compound	space group	case	theory	remark	result	expt.
ordered Sn0.75Ge0.25Se2	P2/m	+1% axial strain in the [100] direction	PBE+D3(BJ)	doubtful: the gap is so narrow that the bands may be crossed or inverted	calculated band gap 0.1 eV	-
NaCl-type NaH	-	+2.4% axial strain in the [001] direction	PBE+D3(BJ)	without LO-TO splitting	top optical phonon 584 cm-1	unstrained NaH (Fm-3m): highest zone-centre phonon 500.3 cm⁻¹ (powder, zone-centre TO phonon)
BN	P-6m2	at a pressure of 8 GPa	HSE06@PBE	-	calculated band gap 5.6 eV	BN (P-6m2) at ambient pressure: optical gap 6.04 eV (deep-UV cryogenic micro-photoluminescence of the exciton)
Al2Co	P-3m1	-	GGA-PBE	-	density of states within about 0.2 eV of the Fermi level 0.395 states/eV per atom; mean Fermi velocity 5.427 10⁵ m/s	-
Zr3GeO8	I-42m	under biaxial strain of +0.8% in the (001) plane	LDA	-	volume 11 Å³/atom	unstrained Zr3GeO8 (I-42m): volume 10.91 Å³/atom (diffraction)
MnFe2Ni3	Pmmm	under biaxial strain of -1.2% in the (100) plane	GGA-PBEsol	-	longest distance from Ni to its first shell of neighbours 2.470 Å; strain normal to the (100) plane 0.545 %	-
TiCu	Pmma	-	GGA-PBE	-	energy of formation -0.1 eV/atom	TiCu (P4/nmm): formation enthalpy -22.2 kJ/mol, or -0.115 eV/atom (powder, calorimetry)
PbMnCl6	Pmma	-	optB88-vdW	-	largest spin moment on one atom 3.845 μB	-
L10 PtZn	P4/mmm	-	GGA-PBE	without LO-TO splitting	top optical phonon 192 cm-1	-
Sc3TiN4	Pm-3m	+1% axial strain in the [111] direction	GGA-PBEsol	-	volume 11 Å³/atom	-
Ru2Ir5Co5	P3m1	under biaxial strain of +2% in the (10-10) plane	GGA-PBEsol	-	net moment 0.7 μB/atom	-
D022 NbNi3	-	-	GGA-PBE	-	density of states within about 0.2 eV of the Fermi level 0.437 states/eV per atom; mean Fermi velocity 3.886 10⁵ m/s; Drude plasma energy (mean over directions) 4.073 eV; Drude plasma energy (in the basal plane) 4.426 eV; Drude plasma energy (along c) 3.256 eV; resistivity times mean free path, ρλ (mean over directions) 13.65 10⁻¹⁶ Ω m²	-
NbTe2	-	2D slab	MACE-MPA-0 (machine-learned potential)	-	lowest optical phonon at the zone centre (negative if imaginary) 101.5 cm⁻¹	-
Sr3Ga2O5Cl2	I4/mmm	in the Ca3Ga2O5Cl2 lattice	PBE+D3(BJ)	-	mean electron mass 0.38 m_e	-
Ge2ZrSnO6	R3m	-1% biaxial strain in the (10-10) plane	GGA-PBEsol	-	volume 14 Å³/atom	-
TaCu	C2/m	-	MACE-MPA-0 (machine-learned potential)	-	shear modulus (Hill average) 38.48 GPa; Young's modulus (Hill average) 107.2 GPa	-
cinnabar-type HgSe	P3221	under biaxial strain of +0.5% in the (0001) plane	LDA	-	calculated band gap 0.5 eV	unstrained HgSe (F-43m): band gap 0.0 eV (zero-gap material)
NaHg2	Fd-3m	at a pressure of 2.5 GPa	r²SCAN	doubtful	density of states within about 0.2 eV of the Fermi level 0.360 states/eV per atom	-
ordered PdSe0.75S1.25	R3	under biaxial strain of +2% in the (10-10) plane	PET-OMat-S (machine-learned potential)	-	energy relative to the unstrained cell 3.675 meV/atom; mean in-plane stress, positive in tension 1.704 GPa	-
Zr2Al	I4/mcm	in the Zr2Fe lattice	GGA-PBEsol	-	density of states within about 0.2 eV of the Fermi level 0.953 states/eV per atom	-
CrTaS4	Cmmm	-	GGA-PBEsol	-	density of states within about 0.2 eV of the Fermi level 0.414 states/eV per atom; spin polarisation near the Fermi level 38.82 %; largest spin moment on one atom 2.396 μB	-
Sc3GaN	Pm-3m	-	MACE-MPA-0 (machine-learned potential)	-	energy of formation -1.2 eV/atom	-
ordered Ta0.5Nb0.5Al3	C2/m	C2/m ordering, 83% unlike pairs	GGA-PBEsol	-	volume 16 Å³/atom	-
ordered GaTe0.25Se0.75	P3m1	-	PET-OMAD-S+D3(BJ) (machine-learned potential)	-	energy of formation -0.4 eV/atom	-
GeSi3O8	Pmmm	+2.4% biaxial strain in the (001) plane, other dimensions held	rigid-ion Morse (force field)	-	energy relative to the unstrained cell 22.60 meV/atom; mean in-plane stress, positive in tension 16.51 GPa	-
PtIrNiAl	R3m	-	optB88-vdW	-	energy of formation -0.3 eV/atom	-
GeSn2C3	P3m1	at 2 GPa	rev-vdW-DF2	-	volume 15 Å³/atom	-
MgHgCl4	P-4m2	-	B3LYP	-	calculated band gap 4.0 eV	-
LiInSeTe	I212121	+1.5% biaxial strain in the (001) plane, other dimensions held	AM05	-	hole mass (harmonic mean over directions) 0.407 m_e; energy relative to the unstrained cell 2.463 meV/atom; mean in-plane stress, positive in tension 0.759 GPa	-
Li4Fe3CoO8	R-3m	-	GGA-PBEsol	doubtful	density of states within about 0.4 eV of the Fermi level 0.491 states/eV per atom	-
ordered Ge0.5Si2.5N4	I-4	-3% uniaxial deformation along [110], cell otherwise fixed	GGA-PBEsol	-	calculated band gap 3.6 eV	-
VW2Ge3Si3	Cm	-3% biaxial strain in the (001) plane	GGA-PBEsol	-	lattice constant a 12.17 Å; lattice constant b 3.137 Å; lattice constant c 7.940 Å; density 10.05 g/cm³; mean distance to the nearest neighbour 2.528 Å; shortest distance from Ge to its first shell of neighbours 2.553 Å	-